Computed values

When CdZn2STeSe in #5 is calculated with HLE17, the hole eff. mass (directional harmonic avg.) is 0.407 m₀.

When KNaBa2Br6 in #146 is calculated with MACE-MPA-0+D3(BJ) (machine-learned potential), the bulk modulus B is 14 GPa.

When GaB4N4Sb in #44 is calculated with optPBE-vdW, the calculated band gap is 0.00 eV.

When Rb2CdBr4 in #139 is calculated with DFT-HSE06 (remark: doubtful), the hole eff. mass (directional harmonic avg.) is 0.754 m₀.

We ran DD-RSH-CAM on Ba3OSe2 in P-3m1 (on the lattice of Ba3OS2) and found that its calculated band gap is 3.09 eV.

When Ba2ScTiO6 in #225 (keeping the Ba2ScSnO6 lattice) is calculated with DFT-HSE06, the electronic density of states near the Fermi level (within about 0.2 eV) is 0.514 states/eV per atom.

When ScBiS2 in C2/c is calculated with MACE-MPA-0 (machine-learned potential) (remark: without LO-TO splitting), the ω_max(Γ) is 323 1/cm.

We ran MACE-MPA-0 (machine-learned potential) on Ca4BiTe2Br in #139 (pressure: 1.5 GPa) (remark: without LO-TO splitting) and found that its ω_max(Γ) is 182 1/cm.

When MgZr2C in R3m (on the lattice of MgTi2C) is calculated with DFT-PBEsol, the electronic density of states near the Fermi level (within about 0.2 eV) is 0.717 states/eV per atom, the mean Fermi speed is 2.929 10⁵ m/s, the Drude plasma energy ħω_p averaged over directions is 3.630 eV, the intraband plasma energy for polarisation parallel to the basal plane is 3.831 eV, the bare c-axis plasma frequency ω_p,c is 3.192 eV and the ρ_0λ averaged over transport directions is 13.47 10⁻¹⁶ Ω m².

When MgAg5 in #189 is calculated with DFT-PBEsol, the ab-plane electron-phonon resistivity at room temperature is 3.191 uOhm cm, the phonon-limited electrical resistivity ρ_c at room temperature is 2.768 uOhm cm, the total EPC strength λ is 0.175 and the conduction-electron mean free path at room temperature is 32.97 nm.

We ran r²SCAN+rVV10+SOC on Pt3Pd6TlCd2 in #12 and found that its electronic density of states near the Fermi level (within about 0.4 eV) is 0.771 states/eV per atom.

We ran SOGGA11 on Ba2Y2LiAg3 in I4mm (-1% uniaxial strain along [001]) and found that its V/N is 31.0 Å3/atom.

We ran SOGGA11 on YSc2Al2N5 in #139 and found that its formation energy from the elements is -1.31 eV per atom.

When FeNbO4 in Pnc2 is calculated with Hartree-Fock (remark: not the ground state), the lowest optical phonon frequency at Γ (imaginary shown as negative) is 167.5 1/cm.

We ran DFT-r2SCAN on MnRe3Ga4Si4 in I4mm (-1.5% uniaxial strain along [110]) and found that its V/N is 13.2 Å3/atom.

We ran DFT-HSE06 on LiFeO6Cl in #149 and found that its net magnetization is 0.22 μ_B/atom.

When TaTiW2 in #10 is calculated with SevenNet-0 (machine-learned potential), the formation energy from the elements is -0.18 eV per atom.

We ran DFT-HSE06 on K2AuBi in #63 and found that its calculated band gap is 1.44 eV.

We ran DFT-HSE06 on Sr2N2Cl in #15 (biaxial ε_∥ = -1%, (001) plane) and found that its V/N is 19.7 Å3/atom.

We ran PET-OMat-S (machine-learned potential) on LuRuIrGa2 in I-4m2 and found that its Hill-averaged shear modulus G_H is 22.43 GPa, its VRH-averaged elastic modulus E is 63.64 GPa, its stiffness matrix element C11 is 186.1 GPa, its stiffness matrix element C12 is 98.05 GPa, its stiffness matrix element C13 is 104.3 GPa and its stiffness matrix element C33 is 186.1 GPa.

We ran DFT-PBEsol on Rb2CaMgSb2 in #115 and found that its stiffness matrix element C33 is 32.02 GPa, its stiffness matrix element C44 is 8.46 GPa, its Poisson's ratio ν_H in the Hill approximation is 0.262, its polycrystalline longitudinal elastic wave velocity v_l is 3.189 km s⁻¹, its S-wave velocity of the polycrystalline material is 1.812 km s⁻¹ and its Debye temperature from elastic wave velocities is 181.1 K.

When WPd3Cu2 in #123 is calculated with MS-PBEl, the calculated band gap is 0.00 eV.

We ran DFT (LDA) on Nb3Ni in #223 and found that its V/N is 15.6 Å3/atom.

We ran MGGAC on ZnCN2 in #166 and found that its calculated band gap is 2.88 eV. In the lab, ZnCN2 (I-42d) shows a band gap of 4.32 eV (indirect gap).

When MnRu3Ga2 in #164 (keeping the MnNi3Ga2 lattice) is calculated with DFT-HSE06, the calculated band gap is 0.00 eV.

We ran MS-PBEl on CsKLa2O4 in #187 and found that its formation energy from the elements is -2.58 eV per atom.

When CdSeO4 in #31 (keeping the MgSeO4 lattice) is calculated with DFT-HSE06, the calculated direct gap E_g,dir is 4.301 eV.

We ran HSE06+D3(BJ) on HfAuCl6 in #2 and found that its V/N is 24.5 Å3/atom.

We ran DFT-PBEsol on LiYSe2 in R3m and found that its V/N is 23.3 Å3/atom.

When TaCoCuAl in #25 is calculated with PET-OMat-S (machine-learned potential), the formation energy from the elements is -0.06 eV per atom.

We ran DFT (LDA) on SnZnTe2 in #160 (pressure: 1 GPa) and found that its V/N is 30.0 Å3/atom.

We ran DFT-HSE06 on CdV2O6 in #38 (keeping the ZnV2O6 lattice) and found that its mean distance to the closest neighbouring atom is 1.733 Å and its mean bond length between the Cd site and its 5 nearest neighbours is 2.108 Å.